Simulation summary

formula	symmetry	case	observed	method	result
TiAl3	-	(100)-cut slab, t ≈ 10 Å, outermost Al atoms replaced with Ga	-	PBE	density of states within about 0.2 eV of the Fermi energy 0.722 states/eV per atom
PAsO4	Pnma, No. 62	free-standing 2D crystal, layer number N = 1	-	PBEsol+D3(BJ)	ionisation energy 8.28 eV
Ti2Ag	I4/mmm, No. 139	N_i^{×}, Ti-rich chemical potentials, 27 atoms per supercell, biaxial ε∥ = +2% in (001)	-	PBEsol	energy of formation -2.74 eV
fluorite CdF2	Fm-3m	(110) surface, 3.8 Å film	bulk CdF2 (Fm-3m): smallest direct gap = 8.7 eV	PBE0@PBE	computed smallest valence-to-conduction band gap at the same k-point 6.268 eV